{"compound": "Na2Al2Si2Te2Se5S", "space_group": "P1", "method": "r2SCAN+rVV10", "shear modulus μ [GPa]": 12, "Young modulus [GPa]": 29}
{"compound": "PtW₇O₂₄", "space_group": "P1̄", "method": "r2SCAN+U", "formation enthalpy [eV per atom]": -1.9}
{"compound": "BeAl₂SiP₄", "space_group": "Pc", "system": "carriers: holes", "method": "a model fitted to full electron-phonon transport (PBEsol, on bands fitted to HSE06's, with spin-orbit coupling)", "highest direction-averaged hole power factor (PF), modeled by a fit to full matrix elements [μW/(cm K²)]": 19}
{"compound": "Cu₃AuS₂", "space_group": "R3̄m", "method": "hybrid DFT (HSE06)", "computed band-gap energy [eV]": 2.8}
{"compound": "LiCu₃Ti₄O₁₂", "space_group": "Im3̄", "method": "DFT (r2SCAN)", "density [g/cc]": 4.88, "energy above the lowest-energy combination of other phases [meV per atom]": 51, "cohesive energy Ec [eV per atom]": 5.66, "N(EF) [per eV per atom]": 0.13}
{"compound": "MnSb₂O₄", "space_group": "Pbcn", "method": "r2SCAN+U", "computed direct gap Eg^dir [eV]": 2.76, "experiment": "MnSb2O4 (P42/mbc): band gap = 2.65 eV (optical band gap)"}
{"compound": "K8Ba3HgIr4O16", "space_group": "C2", "method": "r2SCANh", "volume per atom [Å3/atom]": 18}
{"compound": "ordered K₀.₇₅Na₀.₂₅LaO₂", "space_group": "R3m", "method": "DFT (r2SCAN)", "density [g/cc]": 4.65, "energy above the lowest-energy combination of other phases [meV per atom]": 28, "cohesive energy Ec [eV per atom]": 5.47}
{"compound": "TiNb2Co2NiSi3", "space_group": "P21/c", "method": "DFT (r2SCAN)", "mean formation energy of a set of vacancies [eV]": 2.61}
{"compound": "PdPtBi₂", "space_group": "P3̄m1", "method": "DFT (r2SCAN)", "shear modulus μ [GPa]": 28, "Young modulus [GPa]": 76}
{"compound": "Fe₆Sn₂N", "space_group": "I4/mmm", "method": "DFT (r2SCAN)", "largest site-resolved magnetic moment [Bohr magnetons]": 2.73, "magnetic polarization J [T]": 0.00, "modulus of the electron spin polarization P(EF) [%]": 0.00, "energy by which FM order is favored over the best competing order [meV per magnetic atom]": -83.2}
{"compound": "(415̄0) YSc₃C₃ surface", "space_group": "R3c", "method": "DFT (r2SCAN)", "remark": "perhaps lowered by a distortion", "surface energy σ [J/m^2]": 1.7}
{"compound": "Rb₄MgMoN₄", "space_group": "I222", "method": "the study of doping limits (r2SCAN, against HSE06's band edges)", "depth of the n-type pinning level below the bottom of the conduction band [eV]": 1.74}
{"compound": "(210) Zr₃Al surface", "space_group": "Pm3̄n", "method": "DFT (r2SCAN)", "surface energy σ [J/m^2]": 1.8}
{"compound": "Sr₃SnSe₃S", "space_group": "R3m", "method": "r2SCAN+rVV10", "density [g/cc]": 4.62, "energy above the lowest-energy combination of other phases [meV per atom]": 12, "cohesive energy Ec [eV per atom]": 4.48}
{"compound": "(010) Ca₃Lu₂Ge₅ surface", "space_group": "Pbcm", "method": "DFT (r2SCAN)", "surface energy σ [J/m^2]": 0.7}
{"compound": "AcPd₃", "space_group": "Pm3̄m", "method": "DFT (r2SCAN)", "volume per atom [Å3/atom]": 20}
{"compound": "NaZr₂In₃", "space_group": "P4/mmm", "method": "r2SCAN+rVV10", "volume per atom [Å3/atom]": 23}
{"compound": "Na₇AuSi₄O₁₂", "space_group": "P1", "method": "DFT (r2SCAN)", "density [g/cc]": 3.48, "energy above the lowest-energy combination of other phases [meV per atom]": 68, "cohesive energy Ec [eV per atom]": 5.02}
{"compound": "TiNbMnFe", "space_group": "F-43m", "method": "DFT (r2SCAN)", "net spin moment [μB/atom]": 0.0}
{"compound": "RbZr₂Ir₃Pd₂Al₂As₂", "space_group": "P3̄m1", "method": "DFT (r2SCAN)", "density [g/cc]": 9.21, "energy above the lowest-energy combination of other phases [meV per atom]": 29, "cohesive energy Ec [eV per atom]": 5.47, "N(EF) [per eV per atom]": 0.27}
{"compound": "NaAc5Se8", "space_group": "I-4", "method": "hybrid DFT (HSE06)", "computed band-gap energy [eV]": 2.7}
{"compound": "ordered Cd₀.₅Zn₀.₅SiAs₂", "space_group": "I4̄", "method": "r2SCAN+rVV10", "density [g/cc]": 4.94, "energy above the lowest-energy combination of other phases [meV per atom]": 11, "cohesive energy Ec [eV per atom]": 3.33}
{"compound": "Bi₂TeO₆", "space_group": "P321", "method": "DFT (r2SCAN)", "bulk modulus B0 [GPa]": 86}